Simulation summary

* trigonal In₄YAs₃N₈ (P3m1, #156): MACE-MPA-0 (machine-learned potential) E_form 0.15 eV per atom
* rhombohedral SnIn₂GeO₆ (R3, #146): LDA calculated minimum direct energy gap 1.610 eV
* orthorhombic TaNb₃C₂N₂ (Pmm2, #25), ε_biax = +1.5% in the (001) plane: r²SCAN volume 11.4 Å³ per atom
* trigonal Cd₃Hg₃S₄Se₂ (P3m1, #156): Stillinger-Weber (force field) volume 25.9 Å³ per atom
* monoclinic WMoS₃Se (Cm, #8), +3% equibiaxial strain in (100), other strain components zero: GFN1-xTB (tight binding) (remark: doubtful: it relaxed to a cell whose proportions differ from the given one's by over 8%) harmonic mean of the directional hole effective masses 0.945 mₑ, E_strained − E_unstrained 19.53 meV per atom, direction-averaged in-plane stress σ_ip (positive for tension) 5.612 GPa
* tetragonal Na₂PtH₄ (I4/mmm, #139): GGA-PBE volume 13.5 Å³ per atom [lab value: volume = 13.49 Å³/atom (diffraction)]
* KBiCl₄, sheet: HSE06@PBE calculated VBM–CBM gap 3.65 eV
* tetragonal bismuth oxyselenide (I4/mmm, #139), ε_biax = +3.6% in the (110) plane: GW (G0W0 from PBE) calculated minimum direct energy gap 1.673 eV
* orthorhombic Na₂KSe₃ (Amm2, #38), at the lattice parameters of Na₂KS₃: PBE+D3(BJ) (remark: doubtful) N(E) within ~0.4 eV of E_F 0.235 states/eV per atom
* B2 VRu (Pm3̄m, #221): WC N(E) within ~0.2 eV of E_F 1.471 states/eV per atom, avg. Fermi velocity v_F 3.284 10⁵ m/s
* cubic titania (Fd3̄m, #227): GLLB-SC effective mass of electrons 1.18 mₑ [lab value: TiO2 (anatase, I41/amd): electron mass = 1 m_e (single crystal)]
* rhombohedral Li₂MgMn₃O₈ (R3̄m, #166), ε_biax = -2.4% in the (0001) plane: GGA-PBE net spin moment 0.64 μ_B/atom [lab value: Li2MgMn3O8 (P4332): net moment = 0.643 μB/atom (roughly, at 1.8 K, by magnetisation measurements, on a polycrystal)]
* cubic cesium trichlorostannate (Pm3̄m, #221): WC volume 33.5 Å³ per atom [lab value: volume = 33.35 Å³/atom (diffraction)]
* hexagonal-diamond Ge (P63/mmc), -1.2% biaxial strain in the (0001) plane: GGA-PBE volume 23.6 Å³ per atom [lab value: unstrained Ge (Fd-3m): volume = 22.64 Å³/atom (298 K, diffraction)]
* monoclinic ZrTi₇N₄ (Cm, #8), ε_biax = +1% in the (001) plane: PW91 volume 13.1 Å³ per atom
* InBN2 (R3m): HSE06@PBE calculated VBM–CBM gap 1.91 eV